compound & space group & system & theory & net magnetic moment [μB per atom] & experiment \\
\hline
cubic Fe & Im-3m, #229 & - & DFT-PBE & 2.18 & saturation moment per atom 2.22 μB (magnetization) \\
monoclinic CrCsP2Se7 & C2, #5 & - & SCAN & 0.27 & - \\
orthorhombic scandium ruthenium iron oxide (Sc2RuFeO6) & Pmm2, #25 & - & DFT-PBEsol & 0.34 & - \\
orthorhombic Mn3O2F4 & Pmn21, #31 & - & DFT-r2SCAN & 1.44 & - \\
thiospinel Cr2CuS4 & - & relaxed from I41/amd & DFT (LDA) & 0.72 & saturation moment per atom 0.71 μB (spinel, approximate value) \\
tetragonal zirconium vanadium cobalt silicide (ZrVCoSi2) & I-4m2, #119 & - & DFT-PBE & 0.38 & - \\
cobalt palladium chloride (CoPd5Cl2) & - & isolated sheet & DFT-PBEsol & 0.54 & - \\
Eu2Ag12As7 & P-6 & - & PBE+U & 0.66 & - \\